Computed values

Compound  Space group  Case  Theory  Remark  Result  experimental value
thortveitite-type In2Ge2O7  -  -  PBE0  -  calculated lowest direct bandgap 4.532 eV  band gap 4.43 eV
cinnabar-type HgSe  P3221  +1.2% shear strain between [11-20] and [1-100]  HSE06+D3(BJ)  -  calculated lowest direct bandgap 1.510 eV; hole conductivity effective mass (directional harmonic mean) 1.115 m_e; median energy of optical excitations 4.245 eV  unstrained HgSe (F-43m): band gap 0.0 eV (zero-gap material); unstrained HgSe (zinc blende, F-43m): hole mass 0.78 m_e (single value)
3R-WS2  R3m  -  HSE06+D3  -  calculated lowest direct bandgap 2.423 eV  smallest direct gap 2.06 eV (3R, 77 K, A exciton transition energy, exciton binding not added)
C4H12F4O2Te2Pb2  P-1  at 4.5 GPa  hybrid DFT (HSE06)  -  calculated lowest direct bandgap 4.181 eV; hole conductivity effective mass (directional harmonic mean) 1.476 m_e  -
MgZnSeTe  Pmm2  -  hybrid DFT (HSE06)  -  calculated lowest direct bandgap 2.230 eV  -
CuNbO3  R-3  -  WC  -  calculated lowest direct bandgap 1.183 eV  CuNbO3 (C2/m): smallest direct gap 2.09 eV (powder, diffuse reflectance)
BaTl2Se2O8  R-3m  -  HISS+SOC  -  calculated lowest direct bandgap 5.920 eV; hole conductivity effective mass (directional harmonic mean) 3.286 m_e; shear modulus (VRH average) 4.64 GPa; Hill-averaged Young's modulus 13.16 GPa; single-crystal elastic constant C11 34.64 GPa; single-crystal elastic constant C12 32.61 GPa  -
Sc4Ta2O11  P-1  -  HSE12s  -  calculated lowest direct bandgap 5.536 eV  -
C16H24Cl2N2O4  P-1  -  HISS  -  calculated lowest direct bandgap 2.959 eV  -
C2H9N11O8  C2/c  at 1.5 GPa  DD-r2SCANH  -  calculated lowest direct bandgap 6.251 eV  -
CS2  P42/mnm  -  DFT (LDA)  -  calculated lowest direct bandgap 2.498 eV  -
imiterite Ag2HgS2  -  -  SOGGA  -  calculated lowest direct bandgap 0.498 eV  -
Fr3RbAu4  Pmmm  -  DFT (r2SCAN)  -  calculated lowest direct bandgap 1.094 eV  -
SrAg2SeTe  P3m1  -1.5% biaxial strain in the (10-10) plane  DFT (PBEsol)  -  calculated lowest direct bandgap 0.285 eV  -
C18H14N2O2S2  P2_1/c  -  HSE06+D3(BJ)  -  calculated lowest direct bandgap 2.711 eV  optical gap 2.46 eV (diffuse reflectance)
NaK5P2  P3m1  -  hybrid DFT (HSE06)  -  calculated lowest direct bandgap 0.865 eV  -
GeAsS3  C2/m  -  evGW0@r2SCAN  -  calculated lowest direct bandgap 2.629 eV; median energy of optical excitations 5.178 eV  -
SrPbF6  R-3  -  DD-PBE0  -  calculated lowest direct bandgap 6.982 eV  -
C11H6ClO3P  P-1  at 4.5 GPa  r2SCAN+D3(BJ)  -  calculated lowest direct bandgap 2.408 eV  -
ZnSb2SeSCl2  Cm  on the lattice of HgSb2SeSCl2  r2SCANh  -  calculated lowest direct bandgap 1.433 eV; median energy of optical excitations 3.946 eV  -
In2Al5P3As4  R3m  at 3 GPa  hybrid DFT (HSE06)  -  calculated lowest direct bandgap 2.028 eV  -
Sr2ZnO3  P-3m1  -  hybrid DFT (HSE06)  -  calculated lowest direct bandgap 4.038 eV  -
Hf4TiS5Se5  P3m1  -  HSE06+D3(BJ)  doubtful: the run may have ended in a false, metastable or unconverged electronic or spin state  calculated lowest direct bandgap 0.530 eV  -
Li2Y2SiS6  Cc  -  r2SCANh  -  calculated lowest direct bandgap 3.465 eV  -